DFT results

SrPbO3 [R-3c], on the lattice of SrTiO3; DFT-r2SCAN; theoretical smallest direct gap 1.807 eV; vs experiment: unstrained SrPbO3 (Pnma): band gap = 1.76 eV (optical)
monoclinic Bi2In3Cu2 [C2/m], on the lattice of Cu2In3Sn2; DFT-HSE06; density of states within about 0.2 eV of the Fermi level 0.322 states/eV per atom
tetragonal AlAuSiSe4 [I-4]; HISS; volume 24.0 Å³/atom
rhombohedral SnCdPb3Te5 [R3m], +1.6% biaxial strain in the (0001) plane, other dimensions held; DFT-r2SCAN; mean electron mass 0.14 m_e
tetragonal Co2CrGe [P4/mmm]; DFT-PBEsol; lattice constant a 3.928 Å; lattice constant c 2.970 Å; density 8.789 g/cm³; mean distance to the nearest neighbour 2.462 Å; shortest distance from Co to its first shell of neighbours 2.462 Å; longest distance from Co to its first shell of neighbours 2.970 Å
tetragonal ZnRuSr2O6 [I4/m]; HISS; volume 12.0 Å³/atom
cubic AlFeRu2 [Fm-3m], -1.6% biaxial strain in the (110) plane; PBEsol+SOC (remark: not the ground state); density of states within about 0.2 eV of the Fermi level 0.699 states/eV per atom; largest spin moment on one atom 2.557 μB; largest orbital moment on one atom, in size 0.074 μB
orthorhombic NiVNb2 [Ama2], +1.6% uniaxial strain along [010], other dimensions held; DFT-HSE06; theoretical band gap 0.00 eV
orthorhombic MnYC2 [Cmcm], spins up-down-up-down; HSEsol; net moment 0.00 μB/atom
trigonal Ni2IrRu7 [P3m1]; DFT-r2SCAN; volume 13.1 Å³/atom
monoclinic Zn3Cd2Mg3S8 [Cm], at 12 GPa; DFT (LDA); hole mass (harmonic mean over directions) 0.533 m_e
trigonal W5Ti4 [P-3m1]; DFT-PBEsol; lowest optical phonon at the zone centre (negative if imaginary) 79.06 cm⁻¹